Computed values

crystal & symmetry & system & experiment & method & remark & result \\
\hline
Mn3WP2As2 & Pm & +2.4% biaxial strain in the (001) plane & - & r²SCAN & - & magnetization M 0.90 Bohr magnetons per atom \\
Cd$_2$InP & No. 63 & - & - & PBE & without LO-TO splitting & maximum zone-center phonon frequency (no LO-TO splitting) 242 cm-1 \\
MoSeTe & No. 187 & - & - & rev-vdW-DF2 & - & electron effective mass 0.71 mₑ \\
Cd3ZnSe4 & P3m1 & +4.5% uniaxial strain along [11-20], other dimensions held & - & PBEsol & - & electron effective mass 0.05 mₑ \\
CuAlO$_2$ (copper aluminum oxide) & No. 99 & - & - & MACE-MPA-0 (machine-learned potential) & - & lowest optical phonon frequency at Γ (imaginary shown as negative) -262.4 cm-1 \\
Ge$_2$Si & No. 225 & same cell size and shape as Pt$_2$Si & - & PBEsol & - & DOS near E$_F$ (about ±0.2 eV) 0.400 states/eV per atom; Fermi velocity averaged over the Fermi surface 14.70 10⁵ m/s \\
Ga2AlP2Sb & P3m1 & - & - & SevenNet-0 (machine-learned potential) & - & compression modulus 65 GPa \\
AlCu$_2$Ni & No. 216 & under 10 GPa & - & PBEsol & - & DOS near E$_F$ (about ±0.2 eV) 0.377 states/eV per atom; Fermi velocity averaged over the Fermi surface 8.454 10⁵ m/s \\
GeHfO$_8$Ti$_2$ & No. 3 & +1.2% equibiaxial strain in (001) & - & r²SCAN & - & calculated smallest direct gap 3.095 eV \\
C$_5$GeSi$_4$ & No. 82 & - & - & PBEsol & - & volume per atom 10.6 Å³/atom \\
M'-yttrium tantalate & - & relaxed from P2/c & YTaO4 (C2/c): band gap 5.0 eV (transmittance) & r2SCAN+rVV10 & - & calculated smallest direct gap 4.897 eV \\
BaTiTe3 & P63/mmc & - & - & PBEsol & - & DOS near E$_F$ (about ±0.2 eV) 0.433 states/eV per atom \\